1. rhombohedral CsNa2RhCl6 (R-3): r2SCAN volume 31.0 Å³ per atom
2. orthorhombic GaAl2As3 (C222): PET-OMAD-S (machine-learned potential) volume 22.9 Å³ per atom
3. cubic Au6SnSb (Fm-3m): PET-OMat-S (machine-learned potential) volume 19.8 Å³ per atom
4. tetragonal CoPdCu2N (P4/mmm): SCAN+rVV10 volume 11.0 Å³ per atom
5. NiAs-type IrSb: HSE06 volume 19.2 Å³ per atom
6. rhombohedral CaScS2 (R-3m): PBEsol volume 19.2 Å³ per atom
7. orthorhombic Mg2Zn3Se4Te (Imm2), pressure: 6 GPa: SevenNet-0 (machine-learned potential) volume 23.7 Å³ per atom
8. Sn4C3Ge (I-42m): BEEF-vdW volume 19.6 Å³ per atom
9. triclinic As2SnSe5 (P1): PET-OMAD-S+D3(BJ) (machine-learned potential) volume 26.2 Å³ per atom
10. SrHfPt2 (P4/mmm): SevenNet-l3i5 (machine-learned potential) volume 21.2 Å³ per atom
11. anti-CdCl2-type diyttrium carbide, +1.6% (0001) biaxial strain: HSE12s volume 23.7 Å³ per atom [measured: unstrained Y2C (R-3m): volume = 22.71 Å³/atom (diffraction)]
12. tetragonal BeSiSb2 (I-42d): PET-OMAD-S (machine-learned potential) volume 24.1 Å³ per atom
13. monoclinic NaTlIn2Cl4 (P2/m): vdW-DF2 volume 33.3 Å³ per atom
14. ZrHfN2 (R-3m): r2SCAN+SOC volume 11.8 Å³ per atom
15. tetragonal Ta2Se (P4/nmm): r2SCAN volume 19.5 Å³ per atom [measured: volume = 18.67 Å³/atom (diffraction)]
16. cubic ZrPt2Zn (Fm-3m): HSE06 volume 16.6 Å³ per atom